When a C-on-N substitution (site 1 of 2) in β-Si3N4 (1 in every 24 substituted) is calculated with DFT (PBEsol), the length of lattice vector a is 7.671 angstrom, the c lattice constant is 2.906 angstrom, the ⟨dNN⟩ (dopant site, 3-fold coordination) is 1.810 angstrom and the volumetric strain based on volume per atom is 0.947 %.
When a P-on-Si substitution (site 4 of 7) in monoclinic ordered Ge0.125Si0.875 [Pm, monoclinic] (7.14% P-doped) is calculated with r2SCAN meta-GGA, the length of lattice vector a is 6.282 angstrom, the unit-cell edge length b is 3.841 angstrom, the c lattice constant is 6.689 angstrom, the ⟨dNN⟩ (dopant site, 4-fold coordination) is 2.358 angstrom and the volumetric strain based on volume per atom is -1.053 %.
When a Sb-on-As substitution (next to 3 As, 2 Hf and 3 Mo) in monoclinic HfMoAs4 [Cm, monoclinic] (1 in every 24 substituted) is calculated with DFT (PBEsol), the length of lattice vector a is 9.369 angstrom, the unit-cell edge length b is 3.366 angstrom, the c lattice constant is 7.859 angstrom, the ⟨dNN⟩ (dopant site, 8-fold coordination) is 2.895 angstrom and the volumetric strain based on volume per atom is 0.971 %.
When a P-on-O substitution (next to 4 Mg and 2 Zn) in tetragonal Mg6CrZnO8 [P4/mmm, tetragonal] (1 in every 16 substituted) is calculated with DFT (PBEsol), the length of lattice vector a is 4.292 angstrom, the c lattice constant is 8.775 angstrom, the ⟨dNN⟩ (dopant site, 6-fold coordination) is 2.288 angstrom and the volumetric strain based on volume per atom is 5.824 %.
When a Si-on-Al substitution (4-fold site) in tetragonal BaAl4 [I4/mmm, tetragonal] (3.12% Si-doped) is calculated with DFT (PBEsol), the length of lattice vector a is 4.521 angstrom, the c lattice constant is 11.17 angstrom, the ⟨dNN⟩ (dopant site, 4-fold coordination) is 2.631 angstrom and the volumetric strain based on volume per atom is -0.394 %.
We ran DFT (PBEsol) on rhombohedral InGaO3 [R3c, rhombohedral] and found that its length of lattice vector a is 5.268 angstrom and its c lattice constant is 13.81 angstrom.
When a Co-on-Al substitution in spinel HgAl2S4 (6.25% Co-doped) is calculated with DFT (PBE), the length of lattice vector a is 10.37 angstrom, the ⟨dNN⟩ (dopant site, 6-fold coordination) is 2.319 angstrom and the volumetric strain based on volume per atom is -0.922 %.
We ran PBE+D3(BJ) on a Te-on-I substitution (site 3 of 6) in trigonal CuI [P3m1, trigonal] (16.7% Te-doped) and found that its length of lattice vector a is 4.022 angstrom, its c lattice constant is 21.16 angstrom, its ⟨dNN⟩ (dopant site, 4-fold coordination) is 2.587 angstrom and its volumetric strain based on volume per atom is -1.855 %.
We ran r2SCAN meta-GGA on a Ge-on-Ga substitution (next to 2 As and 2 P) in orthorhombic ordered GaP0.75As0.25 [Amm2, orthorhombic] (1 in every 16 substituted) and found that its length of lattice vector a is 3.935 angstrom, its unit-cell edge length b is 7.788 angstrom, its c lattice constant is 10.94 angstrom, its ⟨dNN⟩ (dopant site, 4-fold coordination) is 2.419 angstrom and its volumetric strain based on volume per atom is 0.479 %.
We ran DFT (PBEsol) on an In-on-Hf substitution in orthorhombic HfVO4 [Cmmm, orthorhombic] (1 in every 4 substituted) and found that its length of lattice vector a is 6.540 angstrom, its unit-cell edge length b is 6.613 angstrom, its c lattice constant is 3.073 angstrom, its ⟨dNN⟩ (dopant site, 6-fold coordination) is 2.155 angstrom and its volumetric strain based on volume per atom is 0.692 %.
When SnGe6Si [P3m1] is calculated with DFT-LDA, the length of lattice vector a is 4.024 angstrom and the c lattice constant is 13.24 angstrom.
We ran DFT (PBE) on a 2D slab of NbSe2 and found that its length of lattice vector a is 3.476 angstrom and its thickness between the outermost atoms is 3.343 angstrom.
When rhombohedral TlInF6 [R-3, rhombohedral] is calculated with DFT (PBE) (remark: doubtful), the length of lattice vector a is 5.590 angstrom.
When monoclinic TiGeSi [C2/c, monoclinic] is calculated with DFT (PBEsol), the length of lattice vector a is 4.874 angstrom, the unit-cell edge length b is 8.356 angstrom, the c lattice constant is 4.947 angstrom, the crystallographic density Dx is 5.623 g cm⁻³, the mean nearest-neighbor separation is 2.562 angstrom and the ∠(a, c) of the conventional cell is 119.4 degrees.
When Fe substituting for Ni (site 1 of 2) in Pt2Ni3 [C2/m] (1 in 18) is calculated with DFT (PBE), the length of lattice vector a is 8.269 angstrom, the unit-cell edge length b is 3.740 angstrom, the c lattice constant is 5.861 angstrom, the ⟨dNN⟩ (dopant site, 12-fold coordination) is 2.634 angstrom and the volumetric strain based on volume per atom is 0.304 %.
We ran DFT (PBE) on a Ge-on-Ga substitution in zinc-blende GaN (1 in every 27 substituted) and found that its length of lattice vector a is 4.559 angstrom, its ⟨dNN⟩ (dopant site, 4-fold coordination) is 1.919 angstrom and its volumetric strain based on volume per atom is 0.683 %.
When orthorhombic TiIrO4 [Cmmm, orthorhombic] is calculated with DFT (PBEsol), the length of lattice vector a is 6.406 angstrom, the unit-cell edge length b is 6.441 angstrom, the c lattice constant is 3.060 angstrom, the crystallographic density Dx is 7.997 g cm⁻³, the mean nearest-neighbor separation is 1.967 angstrom and the minimum interatomic distance is 1.963 angstrom.
When cubic FeCuIr4Se8 [F-43m, cubic] is calculated with DFT (PBE) (remark: not the ground state), the length of lattice vector a is 10.45 angstrom.
When an In-on-Zn substitution (site 2 of 2) in rhombohedral MgZn2O3 [R3, rhombohedral] (1 in every 8 substituted) is calculated with r2SCAN meta-GGA, the length of lattice vector a is 5.705 angstrom, the c lattice constant is 15.68 angstrom, the ⟨dNN⟩ (dopant site, 4-fold coordination) is 2.117 angstrom and the volumetric strain based on volume per atom is 3.623 %.
When monoclinic H4MnO2Cl2 [C2/m, monoclinic] is calculated with DFT (PBE), the length of lattice vector a is 8.097 angstrom, the unit-cell edge length b is 8.719 angstrom, the c lattice constant is 3.752 angstrom, the crystallographic density Dx is 2.102 g cm⁻³, the mean nearest-neighbor separation is 1.390 angstrom and the ∠(a, c) of the conventional cell is 105.1 degrees. Experimentally, H4MnO2Cl2 (C2/m) has a = 7.406, b = 8.803, c = 3.688 Å (298 K, X-ray powder diffraction, on the paper's own axes) and a density of 2.272 g/cm³ (pycnometry).
We ran DFT (PBE) on Li4GeO4 [Cmcm] and found that its length of lattice vector a is 7.857 angstrom, its unit-cell edge length b is 7.397 angstrom, its c lattice constant is 6.111 angstrom, its crystallographic density Dx is 3.074 g cm⁻³, its mean nearest-neighbor separation is 1.862 angstrom and its mean nearest-neighbour (NN) distance of germanium for a coordination number of 4 is 1.790 angstrom. In experiments on Li4GeO4 (Cmcm), a = 7.76, b = 7.36, c = 6.05 Å (diffraction, on the paper's own axes).
We ran DFT (PBE) on an In-on-Ge substitution (4-fold site) in orthorhombic CaBe2Ge2 [Cmme, orthorhombic] (1 in every 12 substituted) and found that its length of lattice vector a is 5.710 angstrom, its unit-cell edge length b is 5.731 angstrom, its c lattice constant is 9.954 angstrom, its ⟨dNN⟩ (dopant site, 4-fold coordination) is 2.525 angstrom and its volumetric strain based on volume per atom is 1.515 %.
We ran DFT (PBEsol) on rhombohedral Mg3Ag4In [R-3m, rhombohedral] and found that its length of lattice vector a is 4.662 angstrom and its c lattice constant is 22.91 angstrom.
We ran DFT (PBE) on rhombohedral PbSnSTe [R3m, rhombohedral] and found that its length of lattice vector a is 4.379 angstrom and its c lattice constant is 21.58 angstrom.